1. Pd2LuBaP2 (P-3m1): LDA volume 19.9 Å³ per atom
2. SnHgAg2SeS3 (Cm): r²SCAN volume 25.5 Å³ per atom
3. Co4IrSc (F-43m): SevenNet-l3i5 (machine-learned potential) volume 13.0 Å³ per atom
4. InNaTl2F6 (I4/m): SevenNet-l3i5 (machine-learned potential) volume 17.3 Å³ per atom
5. TiVCN (R3m), at 2.5 gigapascals: r²SCAN+rVV10 volume 9.2 Å³ per atom
6. Pb3SSe2 (C2/m): r²SCAN volume 28.5 Å³ per atom
7. SnHfSe2Te2 (P3m1): r²SCAN+rVV10 volume 28.9 Å³ per atom
8. Hg3S2Se (C2/c): r²SCAN volume 27.0 Å³ per atom
9. GeH3Cl (Cmc2_1), at 4 gigapascals: rVV10 volume 12.8 Å³ per atom
10. CuSr2O2F2 (I4/mmm): HSE06 volume 14.4 Å³ per atom
11. RbLi2InBr6 (R-3): PET-MAD-S 1.6 (machine-learned potential) volume 32.8 Å³ per atom
12. hexagonal Li3Sb: PET-OMat-S (machine-learned potential) volume 19.8 Å³ per atom [lab value: volume 19.88 Å³/atom (diffraction)]
13. Pd3PtSi2 (I-42d): MACE-MPA-0 (machine-learned potential) volume 15.7 Å³ per atom
14. ordered Ga0.5Al0.5P0.75Sb0.25 (P3m1): r²SCAN+SOC volume 22.4 Å³ per atom
15. CdPb4Te5 (I4/m): PET-MAD-S 1.6 (machine-learned potential) volume 33.7 Å³ per atom
16. AuSc2Hf (P4/mmm): PET-OMat-S (machine-learned potential) volume 21.4 Å³ per atom
17. Cu2HfSc3 (P4/mmm): HSE06 volume 19.5 Å³ per atom
18. Al4GaInN3P3 (Cm), uniaxial strain ε = -3% along [100]: r²SCAN0+SOC volume 15.4 Å³ per atom
19. YRh3P (I4mm): PET-OMAD-S (machine-learned potential) volume 16.0 Å³ per atom
20. BiSbSTeSe (Cm), +2% equibiaxial strain in (100): r²SCAN+D4 volume 30.3 Å³ per atom
21. Y3Ru2In (P4/mmm), +2% biaxial strain in the (110) plane: r²SCAN volume 22.4 Å³ per atom
22. CuAu3 (P6_3/mmc): r²SCAN+rVV10 volume 15.9 Å³ per atom [lab value: CuAu3 (Pm-3m): volume 15.58 Å³/atom (diffraction)]
23. ordered Zr0.5Ti0.5Cu2In (P4/mmm): OFR2 volume 15.4 Å³ per atom
24. SnGaMg2 (I4/mmm): LDA volume 20.4 Å³ per atom